DFT results

compound; space group; case; theory; remark; result; expt.
NbVW2; Cmmm; -; MACE-MPA-0 (machine-learned potential); -; volume per atom 16.0 Å^3/atom; -
Mo3Cu; P2/m; -; DFT (PBEsol); without LO-TO splitting; ω_max(Γ) 238 cm^-1; -
Sc3Pd2Ga3Si; P-62m; -; HSE06 hybrid DFT; -; "elastic constant C44 56.02 GPa; Poisson's ratio from the Hill-averaged bulk and shear moduli 0.277; polycrystalline longitudinal sound velocity 5.468 km s⁻¹; polycrystalline transverse sound velocity 3.039 km s⁻¹; θD^el 388.6 K"; -
MgAl₂GeO₆; R3; -; EV93; -; electron effective mass m* 0.42 m_0; -
MnFeNi₁₀; C2/m; -; r2SCAN meta-GGA; without LO-TO splitting; ω_max(Γ) 306 cm^-1; -
Al₇As₅Sb₂; R3m; under 3 GPa pressure; HSE06 hybrid DFT; -; calculated minimum direct band gap 1.567 eV; -
ordered Ga₀.₅Al₀.₅BSb₂; Pmm2; (001) plane strained biaxially by +3%, remaining dimensions unchanged; r2SCAN meta-GGA; without LO-TO splitting; ω_max(Γ) 487 cm^-1; -
MgLaCu2Al; I-4m2; -; HSE06 hybrid DFT; -; calculated band gap 0.00 eV; -
Zr₂NbCo₂; Immm; -; HSE06 hybrid DFT; -; softest optical mode frequency at q = 0 (negative if unstable) 116.8 cm^-1; -
YGaAl₂N₄; Pmm2; fixed ScGaAl₂N₄ cell; GAM; -; static εr 10.8; -
Y₂BiSbTe₆; Pm; -; SevenNet-0 (machine-learned potential); -; softest optical mode frequency at q = 0 (negative if unstable) 27.17 cm^-1; -
alpha-TiPt; -; uniaxial [001] strain of +3%; r2SCAN meta-GGA; -; volume per atom 15.6 Å^3/atom; unstrained TiPt (Pm-3m): volume 16.26 Å³/atom (diffraction)
CuCd2AlSe4; I-42m; -; DFT-LDA; doubtful: it includes the strain energy of another functional's geometry; formation energy -0.55 eV per atom; -
AsNS₂F₆; C2/m; -; TASK; -; calculated minimum direct band gap 3.064 eV; -
Tl₂NaRhF₆; Fm3̄m; -; r2SCAN+rVV10; doubtful; harmonic average of the effective mass of holes over crystal directions 6.529 m_0; -
Cs3RbLi2P2; Pm; +3% uniaxial strain along [100], other dimensions held; PET-OMAD-S (machine-learned potential); -; "strain energy per atom 2.246 meV atom⁻¹; applied uniaxial stress (σ > 0 for tension) 0.679 GPa"; -
ordered Al₀.₂₅Ga₀.₇₅As₀.₂₅Sb₀.₇₅; Pmm2; -; r2SCAN meta-GGA; -; calculated minimum direct band gap 0.645 eV; -
C2MgN2S2; P21/c; on the lattice of C2HgN2S2; HSE12s; -; calculated minimum direct band gap 4.346 eV; -
MgMoN2; P63/mmc; +2% uniaxial strain along [0001]; PET-OMAD-S (machine-learned potential); -; volume per atom 9.7 Å^3/atom; unstrained MgMoN2 (P63/mmc): volume 9.68 Å³/atom (298 K, diffraction)
SnSi3CGe3; P3m1; -; DFT (PBEsol); without LO-TO splitting; ω_max(Γ) 698 cm^-1; -
CsRbZnS; F4̄3m; -; r2SCAN meta-GGA; -; harmonic average of the effective mass of holes over crystal directions 1.117 m_0; -
TiTe₂; P6₃/mmc; -; vdW-DF2; -; softest optical mode frequency at q = 0 (negative if unstable) 15.89 cm^-1; -
ordered Ba₀.₂₅Sr₀.₇₅NiSi; I4mm; -; DFT-LDA; -; density of states within about 0.4 eV of the Fermi energy 0.690 states/eV per atom; -
CaCd₂ZnSe₄; R3m; -; DFT-LDA; -; electron effective mass m* 0.09 m_0; -
rutile RuO₂; -; -; r2SCAN meta-GGA; -; "phonon-limited basal-plane resistivity at 300 K 30.10 μΩ-cm; phonon-limited resistivity along the c axis at 300 K 36.12 μΩ-cm; λe-ph 0.619; electron mean free path λ (300 K) 5.500 nm"; resistivity 35 μΩ cm (rutile, single crystal, 295 K), resistivity 36 μΩ cm (along c, 295 K, AC four-probe)
PtRh₃; Cmmm; fixed PtPd₃ cell; DFT-LDA; -; softest optical mode frequency at q = 0 (negative if unstable) 112.2 cm^-1; -
Nb₃Te₄; P6₃/m; -; vdW-DF-cx; -; density of states within about 0.4 eV of the Fermi energy 0.438 states/eV per atom; -
Pb₃P₄; P4̄3m; -; r2SCAN+D3(BJ); -; volume per atom 27.2 Å^3/atom; -
In5GaAs2Sb4; C2; +1.5% biaxial strain in the (001) plane; r2SCAN meta-GGA; -; "longest As–neighbour distance in the first coordination sphere 2.725 angstrom; lattice strain perpendicular to the (001) planes -1.248 %"; -
TiCo₂Ga; Fm3̄m; +3% isotropic strain within the (001) plane; SevenNet-l3i5 (machine-learned potential); without LO-TO splitting; ω_max(Γ) 196 cm^-1; -
Hg4CdSe2Te3; Imm2; -; N12-SX; -; calculated band gap 0.00 eV; -
Ti2Tl; I4/mmm; -; HSE06 hybrid DFT; -; volume per atom 18.5 Å^3/atom; -